Calculated properties

Formula  Symmetry  Case  Theory  Work function [eV]  experimental value
Al3CoNb2  -  (10-10) film, ~13 Å thick, indexed on the ordered crystal's axes  HISS  4.0  -
MnNaCs2H6  P-3m1, #164  (11-20)-oriented surface, 12.4-Å-thick slab  DFT-PBEsol  1.9  -
WCo2Si2  I4/mmm, #139  (100)-oriented surface, 5.3-Å-thick slab  DFT-PBEsol  4.9  -
AlAgZr  P-62m, #189  (10-10)-oriented surface, 11.7-Å-thick slab  optPBE-vdW  3.9  -
VTmO4  I41/amd, #141  (110)-oriented surface, 7.5-Å-thick slab  DFT-PBEsol  6.8  -
rock-salt InSe  -  (001)-oriented surface, 17.4-Å-thick slab  DFT-PBEsol  4.2  InSe (R3m): work function = 4.5 eV ((001) face, XPS secondary-electron cutoff)
Ga3ZnCa  I-4m2, #119  (100)-oriented surface, 6.2-Å-thick slab  r²SCAN+D4  4.0  -
ZnCo2Hf2  Immm, #71  (010)-oriented surface, 10.3-Å-thick slab  DFT-HSE06  3.8  -